Calculated properties

MgSiPAs in I212121 was studied in AM05 (remark: without LO-TO splitting), where its highest phonon wavenumber at q = 0 (without LO–TO splitting) equals 468 1/cm.
Bi₂MgO₆ in P4₂/mnm, tetragonal (under biaxial strain of -0.5% in the (001) plane) was studied in r2SCAN meta-GGA (remark: without LO-TO splitting), where its highest phonon wavenumber at q = 0 (without LO–TO splitting) equals 681 1/cm.
NiAu2Zn in I-4m2 was studied in BEEF-vdW, where its near-Fermi-level density of states (DOS, window half-width ≈ 0.2 eV) equals 0.381 states/eV per atom, its average Fermi velocity equals 7.219 10⁵ m/s, its unscreened plasma energy averaged over polarisation directions equals 5.908 eV, its bare in-plane plasma frequency ωp,ab equals 5.169 eV, its intraband plasma frequency ωp (E ∥ c) equals 7.159 eV and its direction-averaged resistivity scaling figure of merit (ρ0λ) equals 10.92 10⁻¹⁶ Ω m².
Within HISS, triclinic CaGe₂O₅ (under biaxial strain of -2% in the (100) plane) is found to have a calculated smallest direct gap of 6.338 eV, a ΔE vs. the undeformed cell of 9.282 meV atom⁻¹ and an average in-plane stress (σxx + σyy)/2 (tensile > 0) of -6.743 GPa.
Within DFT (PBEsol), ordered Mg₀.₂Zn₀.₈O in R3m, rhombohedral is found to have a formation enthalpy of -1.7 eV/atom.
Within HSE06 hybrid DFT, monoclinic HfO₂ in P2₁/c, monoclinic (uniaxial [100] strain of -3.6%) is found to have a calculated smallest direct gap of 5.922 eV. As measured, unstrained HfO2 (monoclinic, P21/c) has a smallest direct gap of 5.61 eV (powder, 300 K, diffuse reflectance).
Ga₅HfRu in P4/mmm, tetragonal was studied in HSE06 hybrid DFT, where its B0 equals 121 GPa.
Heusler Co₂FeIn in Fm-3m, cubic was studied in HSE06 hybrid DFT, where its near-Fermi-level density of states (DOS, window half-width ≈ 0.2 eV) equals 0.504 states/eV per atom, its spin polarization near EF equals -55.22 % and its highest spin magnetic moment among all atomic sites equals 3.349 Bohr magnetons.